Within LAK, marcasite-type FeSe2 is found to have a spin magnetic moment of Fe of 3.45 Bohr magnetons.
Experimentally, FeCl2 (R-3m) has an ordered moment of 4.5 μB (for Fe, neutron diffraction). CdCl2-type FeCl2 was studied in HSE06+D3 (remark: D3 may have made this false), where its spin magnetic moment of Fe equals 3.60 Bohr magnetons.